Crystal & Symmetry & System & Functional & Calculated bandgap energy [eV] & lab value \\
\hline
As$_{2}$S$_{2}$Te & R3m, #160 & - & r2SCAN+rVV10 & 0.9 & - \\
BaIn$_{2}$O$_{4}$ & Fd$\bar{3}$m, #227 & under 4.5 GPa pressure & DSH & 4.5 & BaIn2O4 (monoclinic, P21/c) at ambient pressure: band gap = 2.8 eV (powder, diffuse reflectance) \\
Mg$_{2}$HgZnS$_{4}$ & P3m1, #156 & under 4 GPa pressure & HISS & 2.8 & - \\
NaAg$_{2}$TiF$_{7}$ & Cm, #8 & - & LDA+U & 1.8 & - \\
K$_{2}$HgSnSe$_{4}$ & I$\bar{4}$2m, #121 & (001)-plane biaxial strain: +3% & HSE & 2.4 & unstrained K2HgSnSe4 (tetragonal): band gap = 2.01 eV \\
LaAgOSe & P4/nmm, #129 & uniaxial ε_[001] = +2%, ε$_{⊥}$ = 0 & r²SCAN & 1.6 & - \\
CaTlSCl & R3m, #160 & - & HSE & 3.3 & - \\
Cr$_{2}$Ta$_{2}$C$_{3}$ & C2/m, #12 & (010)-plane biaxial strain: +2% & HSE & 0.0 & - \\
HfPd$_{6}$Zn & P4/mmm, #123 & (001)-plane biaxial strain: -0.75% & GGA-PBEsol & 0.0 & - \\
KSrRhH$_{6}$ & F$\bar{4}$3m, #216 & (110)-plane biaxial strain: +2% & GGA-PBEsol & 2.9 & - \\
normal spinel magnesium indium oxide & - & - & evGW0@PBEsol & 3.7 & - \\
Mo2Ru2CN & Imm2 & - & optB88-vdW & 0.0 & - \\
barium indate (Ba$_{2}$In$_{2}$O$_{5}$) & Ima2, #46 & (001)-plane biaxial strain: +1% & HSE & 2.1 & Ba2In2O5 (Ima2): optical gap = 2.94 eV (at an unstated temperature, by diffuse reflectance spectroscopy, on a polycrystal) \\
Au$_{4}$O$_{3}$ & I4$_{1}$/amd, #141 & - & HSE & 0.0 & - \\
ZnN2F2 & C2/m & at 2 GPa & r2SCANh & 6.8 & - \\
LiThNSe & R$\bar{3}$m, #166 & - & HSEsol+SOC & 2.6 & - \\